Calculated properties

Calculations on TiTaAlC in P-3m1 (P-3m1-ordered, unlike-pair fraction 0%) with PBE yield a volume of 14.2 Å³ per atom.
Calculations on YDy<sub>3</sub>Ni<sub>4</sub>Sb<sub>4</sub> in P-43m (at p = 12 GPa) with MACE-MPA-0 (machine-learned potential) yield a volume of 19.5 Å³ per atom.
With LDA, we obtain for In<sub>2</sub>Sb<sub>2</sub>Se<sub>3</sub>Te<sub>3</sub> in R3m a volume of 27.6 Å³ per atom.
With rev-vdW-DF2, we obtain for Ge2SbGaTe5 in P3m1 a volume of 28.4 Å³ per atom.
With PBE+D3(BJ)-ATM, we obtain for hexagonal Y<sub>2</sub>O<sub>3</sub> in P-3m1 a volume of 13.5 Å³ per atom. Experimentally, Y2O3 (Ia-3) has a volume of 14.91 Å³/atom (diffraction).
Calculations on GdB<sub>6</sub> in Pm-3m with PET-OMat-S (machine-learned potential) yield a volume of 9.9 Å³ per atom. Measurements on it find a volume of 9.93 Å³/atom (diffraction).
With PET-OMAD-S (machine-learned potential), we obtain for Rh<sub>5</sub>B<sub>4</sub> in P6<sub>3</sub>/mmc (uniaxial strain ∥ [11-20]: -1%) a volume of 10.5 Å³ per atom. Experimentally, unstrained Rh5B4 (P63/mmc) has a volume of 10.72 Å³/atom (diffraction).
With MACE-MPA-0 (machine-learned potential), we obtain for B2 MgAg a volume of 18.5 Å³ per atom. Experiment gives it a volume of 18.00 Å³/atom (diffraction).
With LDA, we obtain for ordered Si<sub>1.5</sub>Ge<sub>0.5</sub>C in P3m1 a volume of 13.3 Å³ per atom.
Calculations on Sb2Se2Te in R3m with PBE+D3(BJ) yield a volume of 27.9 Å³ per atom. Measurements on it find a volume of 28.79 Å³/atom (diffraction).
Calculations on Hf<sub>3</sub>Nb<sub>2</sub>Cr<sub>3</sub>N<sub>8</sub> in Pm (ε<sub>biax</sub> = +3% in the (100) plane) with PBEsol yield a volume of 10.5 Å³ per atom.
Calculations on Co<sub>2</sub>AgCu in P-6m2 with PBE yield a volume of 13.1 Å³ per atom.
With PBE, we obtain for hexagonal diamond Si in P6<sub>3</sub>/mmc a volume of 20.4 Å³ per atom. As measured, Si (Fd-3m) has a volume of 20.02 Å³/atom (298 K, diffraction).
Calculations on Mn2OSeI2 in Pmm2 with rev-vdW-DF2 yield a volume of 24.6 Å³ per atom.
With r2SCAN, we obtain for TaReS2Te2 in Imm2 (+3% biaxial strain in the (010) plane) a volume of 23.8 Å³ per atom.
With PBEsol, we obtain for Ti<sub>2</sub>Zr<sub>2</sub>MoC<sub>5</sub> in R3m a volume of 11.0 Å³ per atom.
Calculations on Sn2SeTe in P4/mmm (+0.75% biaxial strain in the (100) plane) with r2SCAN+rVV10 yield a volume of 29.6 Å³ per atom.
Calculations on InGa<sub>2</sub>P<sub>3</sub> in P3m1 with MACE-MPA-0+D3(BJ) (machine-learned potential) yield a volume of 22.2 Å³ per atom.
With PBEsol, we obtain for Tl<sub>2</sub>CdGeTe<sub>4</sub> in I-42m (uniaxial strain ∥ [001]: -2%) a volume of 29.9 Å³ per atom. When unstrained Tl2CdGeTe4 (I-42m) is measured, the volume is 31.08 Å³/atom (175 K, diffraction).
Calculations on NiCu<sub>2</sub>Al in F-43m (at p = 3 GPa) with PET-MAD-S 1.6 (machine-learned potential) yield a volume of 11.4 Å³ per atom.
With PBEsol, we obtain for HfSiO4 in Fmmm (-1.2% biaxial strain in the (100) plane) a volume of 23.2 Å³ per atom. Measurements on unstrained HfSiO4 (I41/amd) find a volume of 10.73 Å³/atom (diffraction).
Calculations on Cd<sub>4</sub>Zn<sub>2</sub>S<sub>5</sub>Te in P3m1 with PBEsol+D3 yield a volume of 23.9 Å³ per atom.
With PBE, we obtain for Nb<sub>4</sub>BPTe<sub>2</sub> in P-3m1 (ε<sub>biax</sub> = +1.5% in the (0001) plane) a volume of 18.4 Å³ per atom.
With PBE, we obtain for SnSi<sub>2</sub>O<sub>6</sub> in C2 (ε<sub>biax</sub> = +2.4% in the (010) plane) a volume of 15.5 Å³ per atom.
With MACE-MPA-0 (machine-learned potential), we obtain for Sr3HfRuO7 in I4mm, no. 107 (under biaxial strain of -0.8% in the (001) plane) a volume of 14.1 Å³ per atom.
Calculations on CuInO<sub>2</sub> in P3m1 (uniaxial strain ∥ [0001]: +1%) with PBE+D3(BJ) yield a volume of 14.2 Å³ per atom. Measurements on unstrained CuInO2 (R-3m) find a volume of 13.60 Å³/atom (diffraction).
Calculations on Ba<sub>2</sub>AlPSe<sub>6</sub> in P4/mmm with PBE yield a volume of 25.9 Å³ per atom.
Calculations on PdNi<sub>3</sub>Ge<sub>4</sub> in Pm with PET-OMat-S (machine-learned potential) yield a volume of 14.4 Å³ per atom.
Calculations on ordered Sn<sub>0.5</sub>Ge<sub>0.5</sub>Te in P2/m (P2/m atomic arrangement) with SevenNet-l3i5 (machine-learned potential) yield a volume of 30.1 Å³ per atom.
With MACE-MPA-0 (machine-learned potential), we obtain for NiCO3 in R-3c a volume of 9.2 Å³ per atom. In the lab, it shows a volume of 8.98 Å³/atom (diffraction).
Calculations on MgHg<sub>3</sub>S<sub>2</sub>Te<sub>2</sub> in P3m1 with PET-OMAD-S (machine-learned potential) yield a volume of 29.0 Å³ per atom.
Calculations on WC-type WN with PBE yield a volume of 10.3 Å³ per atom. Measurements on WN (P-6m2) find a volume of 10.23 Å³/atom (diffraction).